Simulation summary

Pb3CdTe4 in C2/m
functional: DFT (PBEsol)
atomic volume: 31.7 Å^3/atom

monoclinic LaScTa₂O₈ in C2
functional: DFT-LDA
atomic volume: 11.9 Å^3/atom

FeSi-type RuSi in P2₁3
functional: DFT (PBE)
atomic volume: 13.3 Å^3/atom

SnSi3 in C2/m
functional: DFT (PBEsol)
atomic volume: 23.1 Å^3/atom

orthorhombic PbSnS₂ in Amm2
functional: PET-OMat-S (machine-learned potential)
atomic volume: 26.2 Å^3/atom

monoclinic AlGa₄P₄Sb in Cm
functional: PET-MAD-S 1.6 (machine-learned potential)
atomic volume: 21.8 Å^3/atom

Zr2NbCN2 in Imm2
functional: DFT (r2SCAN)
atomic volume: 11.9 Å^3/atom

tetragonal TaAl in P4/mmm
functional: DFT (PBEsol)
atomic volume: 16.4 Å^3/atom

Ti2CN in R-3m
functional: DFT-LDA
atomic volume: 9.4 Å^3/atom

WO2 in Fddd
functional: revPBE
atomic volume: 11.2 Å^3/atom
experiment: WO2 (P21/c): volume 11.09 Å³/atom (diffraction)

tetragonal HfGeO₄ in I4₁/a
functional: DFT (PBEsol)
atomic volume: 10.2 Å^3/atom
experiment: volume 10.34 Å³/atom (diffraction)

AlV3 in Fm-3m
functional: PET-OMAD-S (machine-learned potential)
atomic volume: 13.4 Å^3/atom

La2HgCuSb4 in P-4m2
functional: PET-MAD-S 1.6 (machine-learned potential)
atomic volume: 26.5 Å^3/atom

Y6Sc4InGaN12 in C2/m
functional: DFT (PBEsol)
atomic volume: 12.9 Å^3/atom

rhombohedral GeBi₂Te₄ in R3̄m
functional: vdW-DF-cx
atomic volume: 32.6 Å^3/atom
experiment: volume 29.61 Å³/atom (diffraction)

NbWSe2S2 in Pm
functional: PBE+D3(BJ)
atomic volume: 19.2 Å^3/atom